First-principles data

Q: What does HSE06 hybrid DFT give for AuBiMo2O8 in C2/m?
A: The calculated energy band gap is 2.80 eV.

Q: What does HSE06 hybrid DFT give for Ba5O21Si8 in C2/c?
A: The calculated energy band gap is 6.36 eV.

Task: estimate the HSE06 hybrid DFT result for Dy2O7Zr2 pyrochlore (remark: 4f levels left out).
Answer: calculated energy band gap 4.30 eV

Task: estimate the r2SCAN0 result for RbBa23Sr8O32 in P4/mmm.
Answer: calculated energy band gap 1.54 eV

Task: estimate the HSE06 hybrid DFT result for BiAl2Se4 in P4/nnc.
Answer: calculated energy band gap 3.02 eV

Q: What does HSE06 hybrid DFT give for In3O7Ta in P-1?
A: The calculated energy band gap is 3.21 eV.

Q: What does HSEsol give for monoclinic Cu2GeS3?
A: The calculated energy band gap is 1.38 eV.
Experiment gives it a band gap of 1.59 eV (exciton photoluminescence).

Q: What does HSE06 hybrid DFT give for MgS2 in Pa-3?
A: The calculated energy band gap is 3.53 eV.